Calculated properties

Q: What does r2SCAN+rVV10 give for Mg5Te4S [I-4m2]?
A: The theoretical bandgap energy is 2.75 eV.

Task: estimate the r2SCAN0 result for Nb2K4O7 [C2/m].
Answer: theoretical bandgap energy 6.65 eV

As measured, Al2O3 (R-3c) has a band gap of 8.8 eV.
Task: estimate the HSE result for post-perovskite Al2O3.
Answer: theoretical bandgap energy 6.55 eV

Task: estimate the HSE result for In2MgGeN4 [I-42m].
Answer: theoretical bandgap energy 1.98 eV

Task: estimate the HSE06 with spin-orbit coupling result for LaNbO6Te [P-1].
Answer: theoretical bandgap energy 4.81 eV

Q: What does r²SCAN give for Ga3Fe7 [C2/m]?
A: The theoretical bandgap energy is 0.00 eV.

Task: estimate the r²SCAN result for HfTe4 [P4/mcc].
Answer: theoretical bandgap energy 0.00 eV

When BAs (zincblende, F-43m) is measured, the band gap is 1.82 eV.
Task: estimate the HSEsol result for cubic BAs [F-43m] (no spin).
Answer: theoretical bandgap energy 1.75 eV

Task: estimate the HSE result for BiInO3 [R3c].
Answer: theoretical bandgap energy 4.21 eV

Q: What does HSE give for V4O5F7 [P1]?
A: The theoretical bandgap energy is 2.04 eV.

Experimentally, NiS (hexagonal NiAs-type, low-temperature phase, P63/mmc) has a band gap of 0.15 eV (single crystal, optical reflectivity).
Q: What does r²SCAN give for β-NiS?
A: The theoretical bandgap energy is 0.00 eV.

Q: What does HSE give for TiTm2O5 [Pnma] (remark: 4f levels left out)?
A: The theoretical bandgap energy is 5.20 eV.

Task: estimate the HSE result for AlLiS2 [I-42d].
Answer: theoretical bandgap energy 4.59 eV

Q: What does HSE give for IrZn16Sn15As24N8 [P1]?
A: The theoretical bandgap energy is 0.00 eV.

Task: estimate the HSEsol result for Zn8Cd3PbTe12 [P1].
Answer: theoretical bandgap energy 1.27 eV

Q: What does HSE give for SnMgAg2Te4 [I-4]?
A: The theoretical bandgap energy is 1.06 eV.